Relaxed structures from a DFT study of P on As's site in As2Se3 (C2/m)

They can include metastable forms and reference structures, such as a clean host or a free molecule. Learned potentials proposed many of the starting structures, and made any amorphous part.

A periodic cell (As19PSe30, charge -2), relaxed in r2SCAN+rVV10 with forces of up to 0.12 eV/Å left:
50
Lattice="-0.8078 0 9.4708 6.8407 -9.333 0.0162 6.8407 9.333 0.0162" pbc="T T T"
Se 11.899 0.006 0.222
Se 5.036 -5.517 0.346
Se 4.998 -1.865 0.306
Se 5 1.866 0.306
Se 5.045 5.526 0.347
As 9.589 -3.767 1.24
As 9.58 3.77 1.24
As 9.599 0.001 1.357
As 2.744 -1.724 1.498
As 2.751 1.73 1.493
Se 7.216 -0.003 2.743
Se 7.004 -7.529 2.785
Se 7.12 -3.747 2.848
Se 7.009 7.542 2.787
Se 7.117 3.747 2.855
Se 3.531 0.003 3.058
Se 10.422 -1.875 3.217
Se 10.418 1.878 3.222
Se 3.464 -3.677 3.273
Se 3.465 3.678 3.28
As 8.204 -1.864 4.131
As 8.201 1.865 4.134
As 8.084 -5.609 4.187
P 0.501 0.006 4.182
As 8.09 5.607 4.195
As 11.961 0.003 5.166
As 4.778 -5.579 5.344
As 4.791 5.582 5.348
As 4.719 -1.852 5.447
As 4.719 1.854 5.443
Se 9.391 -3.724 6.235
Se 9.376 3.729 6.23
Se 2.496 -1.849 6.353
Se 2.501 1.857 6.36
Se 9.202 -0.001 6.535
Se 5.789 -7.461 6.671
Se 5.763 -3.725 6.728
Se 5.768 3.723 6.728
Se 5.798 7.471 6.675
Se 5.699 0 6.824
As 10.133 -1.752 8.049
As 10.124 1.75 8.053
As 3.275 -0.002 8.186
As 3.295 -3.704 8.254
As 3.3 3.71 8.254
Se 7.845 -5.525 9.175
Se 7.839 5.528 9.18
Se 7.888 -1.866 9.253
Se 0.984 0.004 9.258
Se 7.879 1.863 9.252
